Calculated properties

r²SCAN+rVV10 predicts that Cr5O9Cl6 (space group R3) has an enthalpy of formation of -1.64 eV per atom.
r²SCAN+U gives MnMgP2O6 (space group P312, no. 149) a magnetic moment per atom of 0.00 μ_B/atom.
In the lab, Ti3Pt (Pm-3n) shows a volume of 15.91 Å³/atom (diffraction). r2SCAN gives Ti3Pt (space group Pm-3n) an atomic volume of 15.9 Å^3/atom.
PBE predicts that Co3La2Ge5 (space group Ibam, no. 72) has an atomic volume of 17.7 Å^3/atom.
the learned potential PET-MAD, at its own relaxed structure and not DFT's gives LuAcWO6 (space group P-31c) a MLIP-relaxed volume of 14.80 Å^3/atom, a MLFF formation energy at the MLFF-optimized geometry of -3.240 eV per atom and a distance to the convex hull for the structure optimised solely with a machine-learnt potential of 39 meV atom⁻¹.
r²SCAN+U gives Li2CrCl4 (space group Imma) a site magnetic moment (max.) of 3.50 μ_B, a spontaneous magnetization of 0.00 T and an E(lowest non-FM order) − E(FM) of -9 meV per magnetic atom.
r²SCAN+rVV10 predicts that InTl4As3 (space group P1, no. 1) (no spin) has an enthalpy of formation of -0.05 eV per atom.
r2SCAN predicts that Os4K3O12 (space group P4/mmm, no. 123) has a volumetric mass density of 7.77 g cm⁻³, a cohesive energy E_c of 4.98 eV per atom and a total density of states (TDOS) at E_F of 0.28 per eV per atom.
r²SCAN+rVV10 predicts that Bi2Au3NaRb2 (space group C2/m, no. 12) has a K_0 of 24 GPa.
AFQMC on cohesion (against r²SCAN) predicts that K3AlH6 (space group P21/c) has an auxiliary-field quantum Monte Carlo correction to the cohesive energy of 0.00 eV per atom.
r2SCAN predicts that IrLi7 (space group Fm-3m, no. 225) has a volumetric mass density of 3.36 g cm⁻³, an energy above the convex hull of competing phases of 115 meV atom⁻¹, a cohesive energy E_c of 2.25 eV per atom and a total density of states (TDOS) at E_F of 0.36 per eV per atom.
r2SCAN predicts that FeMn2Ca3Ge3 (space group Pmmn, no. 59) has an atomic volume of 20.9 Å^3/atom.
r²SCAN linear response, mean field predicts that ReSrO3 (space group R-3c, no. 167) has a T_N^MFA (linear response) of 1405 K.
r2SCAN predicts that Yb3SrO4 (space group Pm-3m, no. 221) has a volumetric mass density of 9.59 g cm⁻³, an energy above the convex hull of competing phases of 61 meV atom⁻¹, a cohesive energy E_c of 5.47 eV per atom and a total density of states (TDOS) at E_F of 0.40 per eV per atom.
r2SCAN gives Th3Mn4LaN8 (space group P4/mmm, no. 123) a site magnetic moment (max.) of 2.65 μ_B, a spontaneous magnetization of 0.00 T, a spin polarization ratio at the Fermi energy (absolute value) of 0.0 % and an E(lowest non-FM order) − E(FM) of -200 meV per magnetic atom.
r²SCAN+U gives CoCs3O4 (space group I-42m, no. 121) a calculated band gap of 1.24 eV.